Simulation summary

With HSE06 hybrid DFT, we obtain for BiSbS3 (space group C2) a calculated minimum vertical band gap of 2.261 eV. Calculations on ordered Ge0.5Si2.5N4 (space group Pm) (+0.8% uniaxial strain along [100]) with DFT (PBE) yield a calculated minimum vertical band gap of 4.053 eV. Calculations on AsI4N2P (space group Cm) with DFT (PBEsol) yield a calculated minimum vertical band gap of 1.308 eV. With HSE06 hybrid DFT, we obtain for Li2BaI4 (space group P-42m) a calculated minimum vertical band gap of 4.808 eV. With DFT-LDA, we obtain for Ge2PbSe4Sn (space group Pm) (+0.75% biaxial strain in the (001) plane) a calculated minimum vertical band gap of 0.649 eV. Calculations on Bi2Sb2SnTe7 (space group P3m1) (+1.6% biaxial strain in the (0001) plane) with PBE0@PBE (remark: doubtful: the step to a band edge, which was taken from another method's bands, may not hold here) yield a calculated minimum vertical band gap of 0.681 eV. With GLLB-SC, we obtain for Cu6Hg3As4S12 (space group R3) (-1.5% uniaxial strain along [0001]) a calculated minimum vertical band gap of 1.246 eV. Calculations on a 2D sheet of ordered Sn0.5Ge0.5O with HSEsol yield a calculated minimum vertical band gap of 4.088 eV. With GW (G0W0@PBEsol), we obtain for wurtzite SeZn (space group P63mc) a calculated minimum vertical band gap of 2.366 eV. When it is measured, the band gap is 2.8 eV (wurtzite, 300 K, direct). Calculations on Ga2AlPAs2 (space group P3m1) with HSE06@PBE yield a calculated minimum vertical band gap of 1.880 eV. With HSE06@PBE, we obtain for wurtzite BeO (-0.5% biaxial strain in the (0001) plane) a calculated minimum vertical band gap of 9.620 eV. Measurements on unstrained BeO (P63mc) find a band gap of 10.5 eV (300 K, average over anisotropy). With r2SCAN meta-GGA, we obtain for ordered MgGe0.5Si0.5N2 (space group Pc) a calculated minimum vertical band gap of 4.288 eV. Calculations on the tin sulfide SnS2 (space group I-42d) with GW (G0W0@PBE) yield a calculated minimum vertical band gap of 2.638 eV. In experiments on SnS2 (CdI2 type, P-3m1), the smallest direct gap is 2.88 eV (single crystal, forbidden direct transitions, optical absorption). With HSE06 hybrid DFT, we obtain for a 2D sheet of tin iodide SnI2 a calculated minimum vertical band gap of 3.060 eV. With PBE+D3, we obtain for GeN4Si2 (space group Imma) (-2.4% biaxial strain in the (001) plane, other dimensions held) a calculated minimum vertical band gap of 1.889 eV. With GW (G0W0@PBE), we obtain for wurtzite OZn (space group P63mc) a calculated minimum vertical band gap of 2.022 eV. In the lab, OZn (P63mc) shows a band gap of 3.44 eV (0 K). With DFT (PBE), we obtain for the indium aluminum oxide InAlO3 (space group R-3) a calculated minimum vertical band gap of 2.610 eV. With GFN1-xTB (tight binding), we obtain for rutile O2Ti (+0.5% biaxial strain in the (001) plane) a calculated minimum vertical band gap of 1.504 eV. Measurements on unstrained O2Ti (rutile, P42/mnm) find a smallest direct gap of 3.2 eV. With HSEsol, we obtain for ordered Cd0.25Zn0.75S0.75Se0.25 (space group P3m1) a calculated minimum vertical band gap of 2.534 eV. Calculations on ordered HfSnSe0.5S3.5 (space group P1) (+1% biaxial strain in the (001) plane) with DFT (PBEsol) yield a calculated minimum vertical band gap of 0.309 eV. With GW (G0W0@PBE), we obtain for ordered Sc0.5In0.5N (space group P4/mmm) a calculated minimum vertical band gap of 1.337 eV. With HSEsol, we obtain for matlockite-type BaFCl (space group P4/nmm) a calculated minimum vertical band gap of 6.700 eV. Calculations on SiPCl (space group P1) (-1.6% uniaxial strain along [001]) with HSE06@PBE yield a calculated minimum vertical band gap of 1.508 eV. With WC, we obtain for zinc-blende ZnS (space group F-43m) a calculated minimum vertical band gap of 2.055 eV. As measured, it has a band gap of 3.6 eV (β, 0 K). Calculations on Sc2InGaN4 (space group Cmmm) with GW (G0W0@PBE) yield a calculated minimum vertical band gap of 0.826 eV. With HSE06@PBE, we obtain for O2Si (space group Fddd) (+1% biaxial strain in the (001) plane, other dimensions held) a calculated minimum vertical band gap of 7.417 eV. When unstrained O2Si (P42/mnm) is measured, the optical gap is 8.75 eV (single crystal, 290 K, optical absorption threshold). With DFT-LDA, we obtain for the scandium bismuth aluminum oxide ScBi2AlO6 (space group R3) a calculated minimum vertical band gap of 2.930 eV. With DFT (PBE), we obtain for ordered Sn0.5Ge0.5O2 (space group Cmmm) (+3% uniaxial strain along [001], other dimensions held) (remark: doubtful: the gap is so narrow that the bands may be crossed or inverted) a calculated minimum vertical band gap of 0.376 eV. With DFT (PBEsol), we obtain for Cd2Zn2S3Se (space group P3m1) a calculated minimum vertical band gap of 1.105 eV. Calculations on Cd3STe2 (space group Cm) (at 2 GPa) with HSE06@PBE yield a calculated minimum vertical band gap of 1.029 eV. Calculations on cubic perovskite AlBiO3 (space group Pm-3m) (at 8 GPa) with PBEsol+D3(BJ) yield a calculated minimum vertical band gap of 1.896 eV. With PBEsol+D3(BJ), we obtain for BiSbSeTe2 (space group P21/m) (remark: doubtful: the gap is so narrow that the bands may be crossed or inverted) a calculated minimum vertical band gap of 0.232 eV.